At the PBE level, a 2D form of CoCrSeTe (remark: doubtful) shows a density of states within about 0.2 eV of the Fermi level of 0.477 states/eV per atom, a spin polarisation near the Fermi level of 67.91 % and a largest spin moment on one atom of 2.550 μB. At the LDA level, MoSi₆TaW in #8 shows a density of states within about 0.2 eV of the Fermi level of 0.244 states/eV per atom. According to PBE, Fe₃Li₃Se₄ in #8 (remark: not the ground state) has a density of states within about 0.2 eV of the Fermi level of 0.799 states/eV per atom, a spin polarisation near the Fermi level of -76.31 % and a largest spin moment on one atom of 3.133 μB. At the r2SCAN level, PbSe₂Zn in #99 shows a density of states within about 0.2 eV of the Fermi level of 0.193 states/eV per atom and a mean Fermi velocity of 5.086 10⁵ m/s. At the LDA level, Ta3Re7 in P3m1 (at 6 GPa) shows a density of states within about 0.2 eV of the Fermi level of 0.918 states/eV per atom. According to PBE, Ag₂InO₅V in #99 (remark: doubtful) has a density of states within about 0.2 eV of the Fermi level of 0.207 states/eV per atom. At the AM05 level, NiPt in #166 shows a density of states within about 0.2 eV of the Fermi level of 1.500 states/eV per atom, a mean Fermi velocity of 3.332 10⁵ m/s, a spin polarisation near the Fermi level of -65.76 % and a largest spin moment on one atom of 0.808 μB. Experimentally, Ni0.5Pt0.5 (alloy, Fm-3m) has an ordered moment of 0.28 μB (for Ni, magnetic diffuse neutron scattering). At the GFN1-xTB (tight binding) level, B1 CGe shows a density of states within about 0.2 eV of the Fermi level of 0.469 states/eV per atom, a mean Fermi velocity of 5.410 10⁵ m/s, a shear modulus (Hill average) of 106.6 GPa, a Young's modulus (Hill average) of 262.8 GPa, an elastic constant C11 of 291.3 GPa and an elastic constant C12 of 100.6 GPa.